[DFT (r2SCAN)] monoclinic AsGaSe2Te (Cm), with the lattice vectors of SbGaSe2Te: calculated direct band gap = 0.369 eV
[r²SCAN+D3(BJ)] trigonal Se (P3_121), shear strain of +4.5% between the [11-20] and [1-100] directions: calculated direct band gap = 0.664 eV; vs measured: unstrained Se (P3221): smallest direct gap 1.95 eV (at an unstated temperature)
[HSE06@PBE] hexagonal ordered W0.5Mo0.5Te2 (P-6m2), under 3 GPa pressure: calculated direct band gap = 1.428 eV
[mBJ] monoclinic In3GaAsSb3 (Cm): calculated direct band gap = 0.375 eV
[PW91] cubic CsI: calculated direct band gap = 3.801 eV; vs measured: band gap 6.3 eV (B2 (CsCl-type))
[AM05] hexagonal Y5AlN6 (P-6m2): calculated direct band gap = 1.059 eV
[GW (G0W0@PBE)] cubic SrTiO3, +1% [110] uniaxial strain: calculated direct band gap = 3.591 eV; vs measured: unstrained SrTiO3 (perovskite, Pm-3m): smallest direct gap 3.75 eV (ellipsometry)
[PBE0@PBE] monoclinic ordered Hf0.25Zr0.75O2 (C2/m), -3% [010] uniaxial strain: calculated direct band gap = 6.317 eV